Crystal & Symmetry & Case & experiment & Theory & Remark & Result \\
\hline
Y6AuSe5 & C2/m & (010) surface, 18.2 Å film & - & SOGGA & doubtful: it includes the strain energy of another functional's geometry & surface energy γ 1.08 J/m2 \\
WPd12In3 & P4/mmm & neutral Pd vacancy (site 2 of 5), 32-atom cell & - & rev-vdW-DF2 & - & D(E) averaged from about 0.4 eV below to about 0.4 eV above E$_{F}$ 0.503 states/eV per atom \\
orthorhombic antiperovskite Ba$_{3}$OSi & - & - & a = 7.581, b = 10.706, c = 7.543 Å (orthorhombic inverse perovskite, ceramic, 300 K, powder XRD, on the paper's own axes) & r2SCAN & - & lattice parameter along the a axis 7.635 Å; cell length b 10.75 Å; cell length c 7.537 Å \\
Au3Sb2 & Ibam & Sn substituting for Sb, 1 in 12 & - & LDA & doubtful: it includes the strain energy of another functional's geometry & substitution energy E$_{sub}$ -0.34 eV \\